Crystal & Symmetry & experiment & Method & Remark & Result \\
\hline
Mn$_{2}$NiYO$_{6}$ & Immm & - & r²SCAN & - & largest atomic moment 2.96 μB; magnetisation 0.69 T; size of the spin polarisation at Fermi level 100 %; lead of parallel spins over the best other order -17 meV per magnetic atom \\
CoB$_{2}$O$_{4}$ & Imm2 & - & r2SCAN+U & - & largest atomic moment 2.57 μB; magnetisation 0.00 T; lead of parallel spins over the best other order -2 meV per magnetic atom \\
MnLiKS$_{2}$ & I$\bar{4}$m2 & - & r²SCAN & - & largest atomic moment 4.05 μB; magnetisation 0.00 T; lead of parallel spins over the best other order -150 meV per magnetic atom \\
FeLi$_{2}$O$_{3}$ & Cc & - & HSE06 & - & largest atomic moment 3.22 μB; magnetisation 0.00 T; lead of parallel spins over the best other order -15 meV per magnetic atom \\
U$_{2}$Fe$_{3}$Rb$_{2}$O$_{10}$ & P1 & - & GGA-PBEsol & the magnetic order is undecided & largest atomic moment 3.22 μB; magnetisation 0.19 T; size of the spin polarisation at Fermi level 44 %; lead of parallel spins over the best other order -80 meV per magnetic atom \\
RbCr5S8 & C2/m & - & r²SCAN & - & largest atomic moment 2.73 μB; magnetisation 0.00 T; lead of parallel spins over the best other order -12 meV per magnetic atom \\
FeNa$_{2}$O$_{3}$ & C2 & - & r2SCAN+U & - & largest atomic moment 3.95 μB; magnetisation 0.00 T; lead of parallel spins over the best other order -1.5 meV per magnetic atom \\
TlOsO4 & I41/a & - & r²SCAN & - & largest atomic moment 0.29 μB; magnetisation 0.00 T; size of the spin polarisation at Fermi level 0.0 %; lead of parallel spins over the best other order -11 meV per magnetic atom \\
TiMn2Pt3Sb3 & Amm2 & - & r²SCAN & - & largest atomic moment 4.27 μB; magnetisation 0.00 T; size of the spin polarisation at Fermi level 0.0 %; lead of parallel spins over the best other order -35 meV per magnetic atom \\
Ni2SiO4 & P-3 & Ni2SiO4 (Pnma): ordered moment 2.03 μB (for Ni, 2 K, neutron powder diffraction) & r2SCAN+U & the magnetic order is undecided & largest atomic moment 1.68 μB; magnetisation 0.00 T \\
Li5V3O8 & F222 & - & r²SCAN & - & largest atomic moment 1.11 μB; magnetisation 0.17 T; lead of parallel spins over the best other order -16 meV per magnetic atom \\
KFeTaN3 & Cc & - & r2SCAN+rVV10 & - & largest atomic moment 3.39 μB; magnetisation 0.00 T; lead of parallel spins over the best other order -244 meV per magnetic atom \\